DFT results

crystal, symmetry, case, functional, remark, formation energy [eV per atom], experiment
WCo, P-6m2, -, MACE-MPA-0 (machine-learned potential), -, 0.3, -
Li₂ZnSi₃, P3m1, -, DFT (PBEsol), doubtful: it includes the strain energy of another functional's geometry, -0.1, -
AlScO₃, P3m1, "ultrathin sheet, thickness 1 layer", DFT (LDA), doubtful: it includes the strain energy of another functional's geometry, -3.4, -
PtPdNi₂Si₃Ge, Pm, -, DFT (LDA), doubtful: it includes the strain energy of another functional's geometry, -0.6, -
hexagonal lanthanum oxide, -, -, DFT (PBE), -, -3.4, "formation enthalpy -428.6 kcal/mol (hexagonal, 298 K)"
MgCdZnS₂O, Cmc2₁, -, PBE+D3, doubtful: it includes the strain energy of another functional's geometry, -1.2, -
SnGeSSe₃, Pm, "ultrathin sheet, thickness 1 layer", PET-MAD-S 1.6+D3(BJ) (machine-learned potential), -, -0.2, -
H₂Cd₂O₂BrCl, P3m1, -, SevenNet-0+D3(BJ) (machine-learned potential), -, -1.2, -
Rb₄MoSe₂S₂, Cmm2, -, PET-OMat-S (machine-learned potential), -, -0.9, -
SnF₂ (stannous fluoride), P4₁2₁2, -, SevenNet-0 (machine-learned potential), -, -2.3, SnF2 (C2/c): formation enthalpy -648.5 kJ/mol (298.15 K)
InSe, R3m, -, PET-OMAD-S+D3(BJ) (machine-learned potential), -, -0.4, "formation enthalpy -118 kJ/mol (rhombohedral, 298 K)"
NbGeSb, P4/nmm, -, PW91, doubtful: it includes the strain energy of another functional's geometry, -0.3, -
BaHfCCl, R3m, -, PET-OMat-S (machine-learned potential), -, -0.9, -
TaSn₃Se₈, C2/m, "ultrathin sheet, thickness 1 layer", SevenNet-l3i5 (machine-learned potential), doubtful: it includes the strain energy of another functional's geometry, -0.5, -
WTeSe, Pm, -, DFT (LDA), doubtful: it includes the strain energy of another functional's geometry, -0.3, -
GeBiSbTe₄, R3m, "ultrathin sheet, thickness 1 layer", DFT (LDA), doubtful: it includes the strain energy of another functional's geometry, -0.1, -
SnGe₄Te₅, Cm, -, MACE-MPA-0 (machine-learned potential), -, -0.1, -
Hg₂SSe, Cm, -, PET-OMat-S (machine-learned potential), -, -0.2, -
Ca₃BN₃, P4/mmm, -, optB88-vdW, doubtful: it includes the strain energy of another functional's geometry, -1.5, -
In₆AlGaP₂Sb₆, Imm2, -, DFT (PBEsol), -, -0.1, -
cubic boron nitride, -, -, MACE-MPA-0 (machine-learned potential), -, -1.3, "formation enthalpy -266.9 kJ/mol (powder, 298.15 K, fluorine bomb calorimetry)"
In₂Al₂AsSb₃, Amm2, -, DFT (PBE), doubtful: it includes the strain energy of another functional's geometry, -0.2, -
Si2GeN4, P21/m, -, PET-OMAD-S (machine-learned potential), -, -0.9, -
Fe₅CoNi₂, Cmm2, -, vdW-DF-cx, doubtful: it includes the strain energy of another functional's geometry, 0.0, -
TiSn₃O₈, P3m1, -, SevenNet-l3i5 (machine-learned potential), -, -1.7, -
Al3InGa2Sb6, P1, -, DFT (r2SCAN), -, -0.2, -
LaIrSi₃, I4mm, -, DFT (PBE), -, -0.9, -
MgZnSc₄Se₈, F-43m, -, DFT (PBEsol), -, -1.5, -
SnGe₂CSi₈, C2, -, DFT (PBE), doubtful: it includes the strain energy of another functional's geometry, 0.2, -
orthorhombic perovskite cesium lead bromide, -, -, PBEsol+D3, -, -1.7, -
HfTi₂N₃, P-3m1, -, PET-MAD-S 1.6 (machine-learned potential), -, -1.9, -
rhombohedral bismuth ferrite, -, -, DFT (PBE), not the ground state, -1.2, -